Formula	Space group	Case	Functional	Remark	Result	measured
orthorhombic AgCuAu2Sn2	Immm, orthorhombic	-	PBE	-	maximum distance from Sn to its first-shell neighbors 3.094 Å	-
half-Heusler YNiBi	F-43m	+3% biaxial strain in the (001) plane, other dimensions held	r²SCAN+rVV10	-	calculated direct band gap 0.414 eV	-
CuMnV2Se7	C2	-	PET-OMat-S (machine-learned potential)	-	wavenumber of the lowest-lying optical phonon at the Brillouin zone centre (negative if imaginary) 31.63 cm⁻¹	-
monoclinic HfTi3O8	P2/m, monoclinic	-1% biaxial strain parallel to (001)	SevenNet-0 (machine-learned potential)	-	energy relative to the unstrained structure 1.944 meV/atom; mean in-plane stress σ_∥ (positive = tensile) -2.780 GPa	-
FeMnO3	R-3	-	PBE	-	volumetric mass density 5.277 g/cm³; mean nearest-neighbour distance 1.932 Å; a 4.980 Å; cell length c 13.96 Å; mean Mn-site bond distance (CN = 6) 1.955 Å	FeMnO3 (bixbyite, Ia-3): density 5.032 g/cm³ (X-ray)
tetragonal LaFe2P2	I4/mmm, tetragonal	+0.8% biaxial strain parallel to (001)	MACE-MPA-0 (machine-learned potential)	-	atomic volume 15.7 Å3/atom	-
EuIr6Ge4	P-6m2	-	PBE+U	-	atomic volume 16.3 Å3/atom	-
monoclinic Pt2PdNiGe4	Pm, monoclinic	uniaxially strained by -4.5% along [001]	PBEsol	-	calculated energy band gap 0.00 eV	-
LaCuO3	R-3c	-	PBEsol	-	atomic volume 11.4 Å3/atom	volume 11.54 Å³/atom (diffraction)
cubic Os4AlGaO8	F-43m, cubic	-	PBEsol	doubtful	DOS near E_F (about ±0.4 eV) 0.626 states/eV per atom; degree of spin polarisation around E_F -18.34 %	-
cubic VFeSb	-	fixed NbFeSb cell	PET-OMat-S (machine-learned potential)	-	compression modulus 100 GPa	-
monoclinic Zn4Te3O	Cm, monoclinic	-	PBEsol	-	atomic volume 24.3 Å3/atom	-